DFT results

Formula	Symmetry	Case	Method	Atomic volume [Å^3/atom]	experiment
Ca3NSb	Pm-3m	at 3 GPa	PBEsol	21.2	Ca3NSb (Pm-3m) at ambient pressure: volume = 22.87 Å³/atom (diffraction)
Al<sub>2</sub>NP	Cm	-	PET-OMAD-S (machine-learned potential)	14.7	-